{"compound": "intermetallic Hf₂MnCo₃", "space_group": "R3̄m, #166", "system": "-1.5% biaxial strain in the (0001) plane", "method": "PET-OMat-S (machine-learned potential)", "ΔE vs. the undeformed cell [meV/atom]": 5.853, "average in-plane normal stress (+ tensile, − compressive) [GPa]": -4.731}
{"compound": "La2RhPt3Sn4", "space_group": "P-4m2", "method": "GGA-PBEsol", "remark": "doubtful", "density of states within about 0.2 eV of the Fermi energy [states/eV per atom]": 0.646}
{"compound": "intermetallic Pd₃InSn₂", "space_group": "P6̄m2, #187", "system": "at 2 GPa", "method": "GGA-PBEsol", "volume per atom [Å^3/atom]": 19.7}
{"compound": "intermetallic BaPb₃", "space_group": "R3̄m, #166", "system": "-0.8% biaxial strain in the (0001) plane", "method": "r²SCAN", "volume per atom [Å^3/atom]": 33.8}
{"compound": "Sc₅P₄S", "space_group": "I4/mmm, #139", "system": "at 6 GPa", "method": "HISS", "density of states within about 0.2 eV of the Fermi energy [states/eV per atom]": 0.139}
{"compound": "bcc metallic uranium", "experiment": "band gap = 0 eV (γ (bcc), a metal, no gap)", "method": "PBEsol+SOC", "computed bandgap [eV]": 0.00}
{"compound": "Cd₂Mg₂RbKCs₂Sb₄", "space_group": "Fmm2, #42", "system": "+2.4% uniaxial strain along [100]", "method": "GGA-PBEsol", "volume per atom [Å^3/atom]": 34.4}
{"compound": "intermetallic Sc₂Au₂Ag₃", "space_group": "C2/m, #12", "method": "GGA-PBEsol", "density of states within about 0.2 eV of the Fermi energy [states/eV per atom]": 0.356}
{"compound": "intermetallic NpPt", "space_group": "Cmcm, #63", "system": "+2% biaxial strain in the (001) plane", "method": "GGA-PBEsol", "largest Pt–ligand distance in the first coordination shell [Å]": 3.138, "lattice strain Δd/d0 of the (001) planes [%]": -2.976}
{"compound": "C₅H₄N₂O₃S₂", "space_group": "P1̄, #2", "system": "-1.2% biaxial strain in the (001) plane", "method": "rVV10", "remark": "doubtful: the cell isn't fully relaxed", "hole effective mass mh* harmonically averaged over directions [m0]": 1.791, "ΔE vs. the undeformed cell [meV/atom]": 0.455, "average in-plane normal stress (+ tensile, − compressive) [GPa]": -0.535}
{"compound": "HgCdSeTe", "space_group": "P3m1, #156", "method": "PET-MAD-S 1.6 (machine-learned potential)", "remark": "without LO-TO splitting", "highest Γ-point phonon frequency [1/cm]": 185}
{"compound": "ZnCdMgSe₂S", "space_group": "P1, #1", "system": "P1 order with 50% unlike pairs", "method": "GGA-PBEsol", "volume per atom [Å^3/atom]": 24.3}
{"compound": "holmium potassium selenide HoKSe₂", "space_group": "R3̄m, #166", "system": "on the lattice of HoTlSe2", "method": "HSE", "maximum site-projected spin moment [μ_B]": 4.006}
{"compound": "TlLi2BiCl6", "space_group": "R-3", "method": "GLLB-SC", "hole effective mass mh* harmonically averaged over directions [m0]": 0.991}
{"compound": "Zr₃HfSTe₇", "space_group": "P3m1, #156", "system": "at 3 GPa", "method": "r²SCAN+D3(BJ)", "density of states within about 0.4 eV of the Fermi energy [states/eV per atom]": 0.279}
{"compound": "intermetallic Ru₆CoAu", "space_group": "Pm3̄, #200", "system": "on the lattice of Ru6CoCu", "method": "PBEsol+DMFT", "largest screened d-shell local moment in the paramagnetic phase [μ_B]": 0.622, "largest instantaneous d-shell moment m_inst [μ_B]": 1.612, "ratio of the quasiparticle effective mass to the band mass": 1.459}
{"compound": "SnAsTe₃", "space_group": "P2₁/m, #11", "method": "GGA-PBEsol", "volume per atom [Å^3/atom]": 30.0}
{"compound": "TiSe", "space_group": "Pnma", "experiment": "a = 6.462, b = 3.494, c = 6.222 Å (X-ray diffraction, on the paper's own axes)", "method": "r²SCAN", "lattice parameter a [Å]": 6.466, "b [Å]": 3.481, "lattice constant c [Å]": 6.239, "crystal density [g/cm3]": 6.000, "nearest-neighbor distance averaged over all atoms [Å]": 2.535, "shortest Se–neighbor distance in the first coordination shell [Å]": 2.535}
{"compound": "barium difluoride", "space_group": "P6₃/mmc, #194", "system": "at 16 GPa", "experiment": "BaF2 (Fm-3m) at ambient pressure: refractive index = 1.475 (at 589 nm, 298 K)", "method": "HSE", "threshold energy for strong absorption (10 per micrometer) [eV]": 9.308, "reflectance (589 nm) [%]": 5.998, "index of refraction at 589 nm": 1.649, "589 nm extinction coefficient": 0.000, "index of refraction at 193 nm": 1.755, "193 nm extinction coefficient": 0.000}
{"compound": "intermetallic Ta₆CrMo₅", "space_group": "Immm, #71", "method": "WC", "density of states within about 0.4 eV of the Fermi energy [states/eV per atom]": 0.817}
{"compound": "lanthanum ruthenium carbide LaRuC₂", "space_group": "Amm2, #38", "method": "r²SCAN+rVV10", "remark": "doubtful: it includes the strain energy of another functional's geometry", "E_f [eV per atom]": -0.30}
{"compound": "intermetallic NiAgSn₆", "space_group": "R3̄, #148", "method": "r²SCAN", "E_f [eV per atom]": 0.10}
{"compound": "carbon oxysulfide", "space_group": "R3m, #160", "system": "at 4 GPa", "method": "rVV10", "volume per atom [Å^3/atom]": 16.0}
{"compound": "potassium zinc tin selenide K₂ZnSnSe₄", "space_group": "I4̄2m, #121", "system": "on the lattice of Tl2ZnSnSe4", "method": "SevenNet-0 (machine-learned potential)", "B0 [GPa]": 18}